Calculated properties

At the GGA-PBEsol level, NaSSeTl (I212121, #24) shows a calculated minimum vertical band gap of 0.914 eV.
At the r²SCAN level, Ag2HgI4 (P-42m) shows a calculated minimum vertical band gap of 1.438 eV. Experiment gives Ag2HgI4 (I-4) a band gap of 2.45 eV (nanostructure, diffuse reflectance).
At the HSE12s level, Zn5S3SeTe (R3m) (-1.5% biaxial strain in the (10-10) plane) shows a calculated minimum vertical band gap of 1.236 eV, an energy difference ΔE with respect to the unstrained lattice of 3.877 meV atom⁻¹ and an average in-plane normal stress (+ tensile, − compressive) of -1.879 GPa.
According to r2SCAN+rVV10, F2S2SbSc (Pmn21, #31) has a calculated minimum vertical band gap of 2.936 eV.